Computed values

LiO2I (Cmcm) / rev-vdW-DF2 / lowest q = 0 optical phonon frequency ν_opt (minus sign if imaginary) 51.46 cm⁻¹
Na₂SiMoN₄ (I4̄, No. 82), on the lattice of Na2GeMoN4 / DD-RSH-CAM / computed bandgap energy 4.12 eV
C₁₂H₁₀Cl₂HgN₂O₄ (P1̄, No. 2), at 2 GPa / r2SCAN+D3(BJ) / distance from N to its farthest first-shell neighbor 1.336 Å / relative volume change -9.201 %
RuRhCo₆ (Pmm2, No. 25), +2% biaxial strain in the (001) plane, other dimensions held / DFT-r2SCAN / computed bandgap energy 0.00 eV
TiNi4Si5 (P4/mmm) / DFT-PBEsol / DOS within ~0.2 eV of EF 0.383 states/eV per atom
ordered LaP₀.₂Sb₀.₈ (I4/mmm, No. 139) / PET-OMat-S (machine-learned potential) / K0 53 GPa
WMoRuIr₅ (Pmm2, No. 25) / DFT (LDA) / DOS within ~0.2 eV of EF 0.678 states/eV per atom
NaCu₂VS₄ (P4̄2m, No. 111), +1.2% uniaxial strain along [110] / SevenNet-l3i5 (machine-learned potential) / strain energy 0.401 meV atom⁻¹ / uniaxial stress σ (positive in tension) 0.435 GPa
C₃H₅N₉ (P1̄, No. 2), -1.5% biaxial strain in the (001) plane / r2SCAN+D3(BJ)-ATM / atomic volume 9.5 Å³/atom [measured: unstrained C3H5N9 (P-1): volume = 9.92 Å³/atom (150 K, diffraction)]
Ba2UMnS6 (Fm-3m) / DFT-r2SCAN / maximum spin magnetic moment on a single atom 4.160 μB
Cs₂TaOBr₅ (I4mm, No. 107), on the lattice of Cs2TaOCl5 / DFT-PBEsol (remark: doubtful) / effective mass of electrons 0.81 m_0
BaWO₃ (Pm3̄m, No. 221) / RPA@r2SCAN (remark: doubtful: it includes the strain energy of another functional's geometry) / formation energy -2.54 eV atom⁻¹
LiTlTiF₆ (P312, No. 149), +1.5% biaxial strain in the (0001) plane / DD-r2SCANH / computed direct band gap 7.455 eV
C₂₂H₁₈N₂O₂S₄ (P2₁/c, No. 14), at 2 GPa / PET-OMAD-S+D3(BJ) (machine-learned potential) (remark: doubtful: it relaxed to a cell whose proportions differ from the given one's by over 8%) / lowest q = 0 optical phonon frequency ν_opt (minus sign if imaginary) 32.61 cm⁻¹
InGa₂Al₃As₆ (P3m1, No. 156), +1.6% uniaxial strain along [11-20] / MACE-MPA-0+D3(BJ) (machine-learned potential) / atomic volume 23.9 Å³/atom
Mo2As3 (C2/m), +0.8% biaxial strain in the (001) plane / DFT-PBEsol / DOS within ~0.2 eV of EF 0.400 states/eV per atom / strain energy 1.825 meV atom⁻¹ / mean in-plane normal stress in the tension-positive convention 2.099 GPa
Ti₆MoCu (Pmmm, No. 47) / r2SCAN+SOC / atomic volume 16.1 Å³/atom
KLuTe₂ (P6₃/mmc, No. 194) / DFT-PBEsol / harmonic average of the effective mass of holes over crystal directions 0.334 m_0 / shear modulus (VRH average) 18.88 GPa / Hill-averaged Young's modulus 47.08 GPa / elastic tensor component C11 57.75 GPa / elastic tensor component C12 19.63 GPa
Si₃Bi₄ (P4̄3m, No. 215) / DFT-r2SCAN / K0 42 GPa
MgBe₃Ge₄P₈ (C2, No. 5) / HSE12 / computed bandgap energy 1.99 eV
Mg₂Y₃Sn (P3̄m1, No. 164), -1.2% biaxial strain in the (0001) plane / MGGAC / computed bandgap energy 0.00 eV
Gd₃Pt₂AuIn₃ (P6̄2m, No. 189) / SevenNet-l3i5 (machine-learned potential) / shear modulus (VRH average) 22.66 GPa / Hill-averaged Young's modulus 62.60 GPa / elastic tensor component C11 127.5 GPa / elastic tensor component C12 84.56 GPa / elastic tensor component C13 75.00 GPa / elastic tensor component C33 89.41 GPa
TaMo2B2 (P4/mbm) / DFT-PBEsol / computed bandgap energy 0.00 eV
Y₂ScGaO₆ (R3̄, No. 148) / DFT-r2SCAN / formation energy -3.40 eV atom⁻¹